First-principles data

Ti2CS (P63/mmc), -1% biaxial strain in the (0001) plane by DFT (PBEsol) → phonon-limited resistivity at 300 K 13.8 μΩ cm; vs observed: unstrained Ti2CS (211 MAX phase, P63/mmc): resistivity 52 μΩ cm (300 K)
TaZrC$_{2}$ (P4/mmm) by DFT (r2SCAN) → phonon-limited resistivity at 300 K 20.5 μΩ cm
L12 YAl$_{3}$ by DFT (r2SCAN) → phonon-limited resistivity at 300 K 8.2 μΩ cm
AlB2-type MgB$_{2}$ (P6/mmm) by DFT (PBEsol) (remark: doubtful) → phonon-limited resistivity at 300 K 5.8 μΩ cm; vs observed: resistivity 9.6 μΩ cm (polycrystal, 300 K)
BaAl$_{4}$ (I4/mmm) by DFT (PBEsol) (remark: doubtful: the k-mesh, or the interpolation on it, may be too coarse) → phonon-limited resistivity at 300 K 23.8 μΩ cm
HfTiC (R3m) by DFT (r2SCAN) → phonon-limited resistivity at 300 K 33.5 μΩ cm
fcc Ca by DFT (PBEsol) → phonon-limited resistivity at 300 K 9.6 μΩ cm; vs observed: resistivity 3.45 μΩ cm (298 K)
Zr$_{2}$VCN$_{2}$ (P3m1), keeping the Ti$_{2}$VCN$_{2}$ lattice by DFT (PBEsol) → phonon-limited resistivity at 300 K 24.4 μΩ cm
B1 YS by DFT (r2SCAN) → phonon-limited resistivity at 300 K 25.7 μΩ cm
ordered Ta$_{0.5}$Nb$_{0.5}$P (P$\bar{6}$m2) by DFT (PBEsol) (remark: doubtful) → phonon-limited resistivity at 300 K 19.5 μΩ cm
NiCu$_{3}$ (Pmmm) by DFT (PBEsol) → phonon-limited resistivity at 300 K 2.9 μΩ cm; vs observed: Cu0.75Ni0.25 (alloy, Fm-3m): resistivity 30.6 μΩ cm (polycrystal, 293 K, annealed, nominal composition)
TaRhAl$_{2}$ (P4/mmm) by DFT (PBEsol) → phonon-limited resistivity at 300 K 17.8 μΩ cm
ε-Ti$_{2}$N by DFT (PBEsol) → phonon-limited resistivity at 300 K 21.0 μΩ cm
CuAl$_{5}$ (P2/m), keeping the AgAl$_{5}$ lattice by DFT (PBEsol) → phonon-limited resistivity at 300 K 7.9 μΩ cm
BaAlGa (P-6m2) by DFT (r2SCAN) → phonon-limited resistivity at 300 K 75.0 μΩ cm
ordered Hf$_{0.5}$Ti$_{0.5}$C (I4$_{1}$/amd) by DFT (PBEsol) → phonon-limited resistivity at 300 K 17.3 μΩ cm
PdNiSi$_{4}$ (P4/mmm) by DFT (PBEsol) → phonon-limited resistivity at 300 K 19.2 μΩ cm
W (Im$\bar{3}$m) by DFT (PBEsol) (remark: doubtful) → phonon-limited resistivity at 300 K 5.2 μΩ cm; vs observed: resistivity 5.65 μΩ cm (bcc, 293 K)
α-Ta$_{2}$C, +1% [0001] uniaxial strain by DFT (PBEsol) → phonon-limited resistivity at 300 K 15.3 μΩ cm; vs observed: unstrained Ta2C (P-3m1): resistivity 49 μΩ cm (293 K)
TaTiAl$_{2}$ (P4/mmm), m/n superlattice, m = 1, n = 1 by DFT (PBEsol) → phonon-limited resistivity at 300 K 16.2 μΩ cm
B1 ScS, at 4 GPa by DFT (PBEsol) (remark: doubtful) → phonon-limited resistivity at 300 K 21.9 μΩ cm; vs observed: ScS (Fm-3m) at ambient pressure: resistivity 20 μΩ cm (300 K)
B2 IrAl, (001) biaxial strain, ε$_{∥}$ = -1.5%, ε$_{⊥}$ = 0 by DFT (PBEsol) (remark: doubtful) → phonon-limited resistivity at 300 K 3.5 μΩ cm
MgCu2-type LaAl$_{2}$ by DFT (r2SCAN) → phonon-limited resistivity at 300 K 51.1 μΩ cm
WNbGeSi$_{3}$ (P4mm) by DFT (r2SCAN) → phonon-limited resistivity at 300 K 17.8 μΩ cm
TiAl3-type TaGa$_{3}$, (001) biaxial strain, ε$_{∥}$ = +2.4%, ε$_{⊥}$ = 0 by DFT (PBEsol) → phonon-limited resistivity at 300 K 39.9 μΩ cm
hexagonal VB$_{2}$, at 10 GPa by DFT (PBEsol) → phonon-limited resistivity at 300 K 6.5 μΩ cm; vs observed: VB2 (P6/mmm) at ambient pressure: resistivity 13 μΩ cm (295 K, handbook value)
fcc Cu, (001) biaxial strain, ε$_{∥}$ = -2.25%, ε$_{⊥}$ = 0 by DFT (r2SCAN) → phonon-limited resistivity at 300 K 1.5 μΩ cm; vs observed: unstrained Cu (fcc, Fm-3m): resistivity 1.7 μΩ cm (293 K)
ZrNbCN (P3m1) by DFT (r2SCAN) → phonon-limited resistivity at 300 K 24.2 μΩ cm
CsCl-type TiRu by DFT (r2SCAN) → phonon-limited resistivity at 300 K 5.3 μΩ cm
MoSi2-type Ti$_{2}$Pd, +1.5% equibiaxial strain in (001) by DFT (PBEsol) → phonon-limited resistivity at 300 K 15.8 μΩ cm
Cu$_{2}$RhAg (P3m1), keeping the Ru$_{2}$RhAg lattice by DFT (PBEsol) → phonon-limited resistivity at 300 K 12.6 μΩ cm
Ag2Cd (R-3m) by DFT (PBEsol) → phonon-limited resistivity at 300 K 3.8 μΩ cm